Computed values

[r²SCAN] monoclinic PtBaO3 [C2/m]: E_f = -1.72 eV atom⁻¹
[r²SCAN] TiCuGe [P63mc]: E_f = -0.42 eV atom⁻¹
[GGA-PBE] triclinic LiH5TeO6 [P1]: E_f = -1.10 eV atom⁻¹
[r2SCAN+U] tetragonal VCrMgO4 [P4122]: E_f = -2.66 eV atom⁻¹
[r²SCAN] orthorhombic ZrBaO3 [Pnma]: E_f = -3.43 eV atom⁻¹ [lab value: ZrBaO3 (cubic perovskite, Pm-3m): formation enthalpy = -1780 kJ/mol (powder, 298.15 K, emf third-law analysis combined with binary oxide data)]
[r2SCAN+rVV10] trigonal AlCaTeI2 [P3m1], no spin: E_f = -1.26 eV atom⁻¹
[r²SCAN] Fe2Be3Ga [R-3m]: E_f = -0.12 eV atom⁻¹
[r2SCAN+U] NiRuSbO6 [P-421m]: E_f = -1.41 eV atom⁻¹
[r²SCAN] triclinic OsP4 [P-1], no spin: E_f = -0.28 eV atom⁻¹
[r2SCAN+rVV10] monoclinic PNH3Cl3 [P21/m]: E_f = -0.65 eV atom⁻¹
[r2SCAN+rVV10] rhombohedral MnCsCl3 [R-3m]: E_f = -2.03 eV atom⁻¹ [lab value: formation enthalpy = -228.8 kcal/mol, or -1.984 eV/atom (MnCsCl3-I, rhombohedral, 298 K, solution calorimetry)]
[r²SCAN] cubic Cr4MnGeSe8 [F-43m]: E_f = -0.75 eV atom⁻¹
[r²SCAN] cubic AlMn3C [Pm-3m], no spin: E_f = 0.17 eV atom⁻¹
[r²SCAN] KHg3 [Pm-3m]: E_f = -0.22 eV atom⁻¹ [lab value: KHg3 (phase not stated): formation enthalpy = -20 kcal/mol (298 K)]
[r2SCAN+U] monoclinic Fe6Co3Ge3O16 [Cm]: E_f = -1.62 eV atom⁻¹
[GGA-PBE] tetragonal UAs2 [P4/nmm]: E_f = -0.66 eV atom⁻¹ [lab value: formation enthalpy = -252 kJ/mol (298 K)]
[r²SCAN] hexagonal TiLa3As5 [P63/mcm]: E_f = -1.44 eV atom⁻¹
[r²SCAN] KMn2Cl6 [Pc]: E_f = -1.61 eV atom⁻¹
[r2SCAN+rVV10] MgNbS2Cl [P3m1]: E_f = -1.59 eV atom⁻¹
[r2SCAN+D4] BiAlBr4 [P31]: E_f = -0.94 eV atom⁻¹
[r2SCAN+rVV10] rhombohedral Cs3P11 [R32]: E_f = -0.36 eV atom⁻¹
[r2SCAN+rVV10] orthorhombic PbO2 [Pnma]: E_f = -0.96 eV atom⁻¹ [lab value: PbO2 (rutile, P42/mnm): formation enthalpy = -277 kJ/mol (298 K)]
[r²SCAN] monoclinic NaSbS2 [C2]: E_f = -0.80 eV atom⁻¹
[r2SCAN+rVV10] monoclinic PdCuTl2Cl6 [P21/m]: E_f = -0.93 eV atom⁻¹